{"compound": "CaIr2SiP", "space_group": "I4mm", "method": "PET-OMat-S (machine-learned potential)", "bulk modulus [GPa]": 148}
{"compound": "tetragonal Mg2HfZr3In6", "space_group": "I4mm, #107", "system": "at 4.5 GPa", "method": "r2SCAN", "remark": "without LO-TO splitting", "highest optical phonon frequency at Γ [cm⁻¹]": 252}
{"compound": "orthorhombic In5GaAs4Sb2", "space_group": "C222, #21", "method": "r²SCAN+rVV10", "V/N [Å^3/atom]": 29.2}
{"compound": "trigonal Pb5SnS5Te", "space_group": "P3m1, #156", "system": "-3% biaxial strain in the (11-20) plane", "method": "optB88-vdW", "average DOS within approximately ±0.4 eV of the Fermi level [states/eV per atom]": 0.076}
{"compound": "BaSe3", "space_group": "C2/m", "method": "PET-OMat-S (machine-learned potential)", "formation enthalpy [eV per atom]": -1.02}
{"compound": "hexagonal RuSi2Al6", "space_group": "P-62m, #189", "method": "HSEsol", "calculated electronic band gap [eV]": 0.00}
{"compound": "orthorhombic InGa6As5Sb2", "space_group": "Imm2, #44", "method": "r2SCAN", "remark": "without LO-TO splitting", "highest optical phonon frequency at Γ [cm⁻¹]": 266}
{"compound": "tetragonal BaNiRhGe2", "space_group": "I-4m2, #119", "method": "HSE06", "remark": "doubtful: it includes the strain energy of another functional's geometry", "formation enthalpy [eV per atom]": -0.63}
{"compound": "B2Ga2Al3P7", "space_group": "R3m", "method": "r²SCAN+D3(BJ)", "calculated electronic band gap [eV]": 1.28}
{"compound": "orthorhombic H2HgNCl", "space_group": "Pmma, #51", "system": "+1% uniaxial strain along [010]", "method": "HSE06+D3", "lowest optical phonon frequency at Γ (imaginary shown as negative) [cm⁻¹]": 38.24}
{"compound": "Cd5MgS4TeSe", "space_group": "Pm", "method": "PET-OMAD-S (machine-learned potential)", "V/N [Å^3/atom]": 26.4}
{"compound": "chalcopyrite CdGeP2", "space_group": "I-42d, #122", "system": "-1% biaxial strain in the (001) plane", "method": "PBE0", "V/N [Å^3/atom]": 22.2, "measured": "unstrained CdGeP2 (I-42d): volume = 22.15 Å³/atom (diffraction)"}
{"compound": "8H-ZnS", "system": "-3.6% biaxial strain in the (10-10) plane", "method": "r2SCAN", "total energy per atom referenced to zero strain [meV per atom]": 22.93, "average in-plane normal stress (+ tensile, − compressive) [GPa]": -5.310}
{"compound": "TiZrTaSe6", "space_group": "P3m1", "method": "r²SCAN+rVV10", "formation enthalpy [eV per atom]": -1.24}
{"compound": "orthorhombic Ta5TiN6", "space_group": "Imm2, #44", "method": "r2SCAN", "λ": 0.223, "conduction-electron mean free path at room temperature [nm]": 16.01}
{"compound": "hexagonal In2TeSeH2", "space_group": "P-6m2, #187", "method": "LDA", "formation enthalpy [eV per atom]": 0.10}
{"compound": "Mo4S3Se2Te3", "space_group": "P3m1", "method": "HISS", "calculated electronic band gap [eV]": 0.34}
{"compound": "CdZn2Se3", "space_group": "P3m1", "system": "at 4.5 GPa", "method": "GW (G₀W₀@r²SCAN)", "calculated electronic band gap [eV]": 2.17}
{"compound": "monoclinic InSbS3", "space_group": "C2/m, #12", "method": "r²SCAN+D3(BJ)", "V/N [Å^3/atom]": 24.3}
{"compound": "cubic AlB3N4", "space_group": "P-43m, #215", "system": "+1.5% uniaxial strain along [111]", "method": "HSE06", "calculated electronic band gap [eV]": 4.98}
{"compound": "orthorhombic CrNi5", "space_group": "Cmmm, #65", "method": "MACE-MPA-0 (machine-learned potential)", "bulk modulus [GPa]": 208}
{"compound": "CaCo2SiP", "space_group": "Fmm2", "method": "PBEsol", "average DOS within approximately ±0.4 eV of the Fermi level [states/eV per atom]": 0.634}
{"compound": "orthorhombic Cs2Rb2MgCd3P4", "space_group": "Fmm2, #42", "method": "r2SCAN", "formation enthalpy [eV per atom]": -0.55}
{"compound": "hexagonal ZrGa2", "space_group": "P6/mmm, #191", "system": "+4.5% shear strain between [0001] and [11-20]", "method": "LDA", "remark": "doubtful", "average vF [10⁵ m/s]": 4.680}